Calculations on Co4Ga3Al (R-3m) (at 6 GPa) with optB86b-vdW yield a calculated band gap of 0.0 eV.

Calculations on ZnSrF<sub>4</sub> (I4<sub>1</sub>/a) (+0.5% biaxial strain in the (100) plane) with DFT (PBEsol) yield a cell volume per atom of 14 Å3/atom. Experiment gives unstrained ZnSrF4 (I41/a) a volume of 14.42 Å³/atom (diffraction).

With SevenNet-l3i5 (machine-learned potential), we obtain for Rh2Pd7 (Fmmm) a ΔE<sub>f</sub> of 0.0 eV/atom.

With r2SCAN meta-GGA, we obtain for Sn<sub>2</sub>Mn<sub>2</sub>Sm (I4/mmm) (remark: not the ground state) a cell volume per atom of 24 Å3/atom.

With r2SCAN meta-GGA, we obtain for GaCo<sub>3</sub>Ru<sub>2</sub> (Cmmm) (on the lattice of Fe2Co3Ga) a net magnetic moment μ of 0.8 μB/atom.

Calculations on Si<sub>3</sub>Ge<sub>7</sub> (I-4m2) with DFT (PBEsol) (remark: doubtful: the gap is so narrow that the bands may be inverted) yield an average electron effective mass of 0.27 m₀.

With r²SCAN+D3(BJ), we obtain for C<sub>18</sub>H<sub>16</sub>S<sub>2</sub> (P2<sub>1</sub>/c) (at 3 GPa) a length of lattice vector a of 11.84 Å, a mass per unit volume of 1.627 g cm⁻³, an average nearest-neighbor distance ⟨d<sub>NN</sub>⟩ of 1.187 Å, a shortest center-to-vertex distance in the H coordination polyhedron of 1.077 Å, a largest H–ligand distance in the first coordination shell of 1.096 Å and a relative volume change of -13.87 %.

With HSE06 hybrid DFT, we obtain for Mg3HfAu4 (P4/mmm) a bulk modulus B<sub>0</sub> of 91 GPa.

Calculations on InMnRh<sub>2</sub> (P4/mmm) (spins parallel) with HSE06 hybrid DFT yield a net magnetic moment μ of 1.2 μB/atom.

Calculations on MgY2Ni4Sn3 (P-4m2) with DFT (PBEsol) yield a ΔE<sub>f</sub> of -0.5 eV/atom.

Calculations on NiO (R-3m) (+1.5% uniaxial strain along [1-100]) with TM (remark: doubtful) yield a hole effective mass m<sub>h</sub>* harmonically averaged over directions of 0.902 m₀. Measurements on unstrained NiO (rocksalt, Fm-3m) find a hole mass of 6 m_e.

With MS2, we obtain for Zn<sub>6</sub>S<sub>5</sub>Te (R3) (remark: doubtful: it includes the strain energy of another functional's geometry) a ΔE<sub>f</sub> of -0.7 eV/atom.

With TM, we obtain for Heusler AlRu<sub>2</sub>Ti (Fm-3m) a ΔE<sub>f</sub> of -0.8 eV/atom.

Calculations on GaAu<sub>5</sub>P (P4/mmm) with HSE06 hybrid DFT (remark: without LO-TO splitting) yield a maximum zone-center phonon frequency (no LO-TO splitting) of 163 cm⁻¹.

With DFT (PBEsol), we obtain for LiIn2Te3I (Cm) a cell volume per atom of 35 Å3/atom.

With HSE06 hybrid DFT, we obtain for In<sub>8</sub>AuAg<sub>3</sub> (I4<sub>1</sub>22) a calculated band gap of 0.0 eV.

Calculations on V<sub>6</sub>Nb<sub>2</sub>SiGe<sub>3</sub> (C2) with MACE-MPA-0 (machine-learned potential) yield an arithmetic mean of the Voigt and Reuss shear moduli of 80.86 GPa, a VRH Young's modulus of 208.7 GPa, a Voigt-Reuss-Hill Poisson ratio ν<sub>VRH</sub> of 0.291, a polycrystalline longitudinal sound velocity of 6.284 km/s, a S-wave velocity of the polycrystalline material of 3.413 km/s and a Debye characteristic temperature from elastic data of 462.8 K.

With PBEsol+D3(BJ), we obtain for C<sub>20</sub>H<sub>14</sub>N<sub>2</sub>S<sub>6</sub> (P2<sub>1</sub>/c) (at 1.5 GPa) a calculated band gap of 0.7 eV.

With r2SCAN meta-GGA, we obtain for PdTe (F-43m) a mass per unit volume of 7.215 g cm⁻³, an average nearest-neighbor distance ⟨d<sub>NN</sub>⟩ of 2.596 Å, a length of lattice vector a of 5.995 Å and a minimum nearest-neighbour distance for Pd of 2.596 Å. Experimentally, PdTe (kotulskite, nickeline type, P63/mmc) has a density of 9.18 g/cm³.

Calculations on Cd<sub>4</sub>PbTe<sub>5</sub> (R3m) with SevenNet-l3i5+D3(BJ) (machine-learned potential) yield a cell volume per atom of 37 Å3/atom.

With SevenNet-0 (machine-learned potential), we obtain for Zn<sub>2</sub>SrO<sub>3</sub> (Immm) a lowest zone-center optical phonon frequency (negative if imaginary) of 92.70 cm⁻¹.

Calculations on Ga<sub>2</sub>NSb (P3m1) with r2SCAN meta-GGA (remark: without LO-TO splitting) yield a maximum zone-center phonon frequency (no LO-TO splitting) of 542 cm⁻¹.

Calculations on Ni<sub>2</sub>Pt<sub>3</sub>CoSi<sub>3</sub> (Imm2) (+1.5% uniaxial strain along [001]) with v2-sregTM yield a D(E) averaged from about 0.2 eV below to about 0.2 eV above E<sub>F</sub> of 0.680 states/eV per atom.

With r2SCAN meta-GGA, we obtain for CaSr<sub>4</sub>S<sub>5</sub> (I4/mmm) a cell volume per atom of 27 Å3/atom.